* tetragonal double perovskite GaO6SbSr2: hybrid DFT (HSE06) calculated band gap 3.2 eV [measured: band gap 3.83 eV (B-site ordered tetragonal double perovskite, powder, 300 K, diffuse reflectance)]
* BaPO3 (space group R3m): DFT (r2SCAN) (remark: doubtful: two programs disagree under PBEsol) calculated band gap 1.4 eV
* AsP3Se2Te4 (space group Cm): r2SCAN+D3(BJ) calculated band gap 0.4 eV
* AuIrPtZr (space group Pmmm): hybrid DFT (HSE06) lowest Γ-point phonon frequency excluding acoustic modes (imaginary reported as negative) 106.8 1/cm